DFT results

AuCu3-type YIn3 (space group Pm-3m), -3% biaxial strain in the (001) plane by GGA-PBEsol (remark: doubtful) => mean Fermi velocity ⟨v_F⟩ 6.763 10⁵ m/s
ordered Na0.5Li1.5Te (space group Pn-3m, No. 224) by PET-OMAD-S (machine-learned potential) => V/N 25 Å^3/atom
PdAuInGe (space group P3m1, No. 156) by SevenNet-0 (machine-learned potential) (remark: doubtful: it relaxed to a cell whose proportions differ from the given one's by over 8%) => formation energy -0.3 eV/atom
wurtzite boron phosphide (space group P63mc, No. 186), -1% biaxial strain parallel to (0001) by GGA-PBEsol => calculated minimum direct band gap 2.753 eV; vs experiment: BP (F-43m): smallest direct gap 4.25 eV (film, photo- and electroreflectance)
rock-salt cesium fluoride (space group Fm-3m, No. 225), at p = 2 GPa by PET-OMAD-S (machine-learned potential) => bulk modulus K 35 GPa; vs experiment: CsF (Fm-3m) at ambient pressure: bulk modulus 25 GPa
C15 W2Hf by GGA-PBE => density of electronic states g(E) within roughly 0.2 eV on either side of the Fermi level 0.413 states/eV per atom
rock-salt TiC (space group Fm-3m) by DFT-LDA => V/N 10 Å^3/atom; vs experiment: volume 10.13 Å³/atom (diffraction)
PdLi2Sb (space group F-43m, No. 216) by PET-OMAD-S (machine-learned potential) (remark: without LO-TO splitting) => ω_max(Γ) 364 1/cm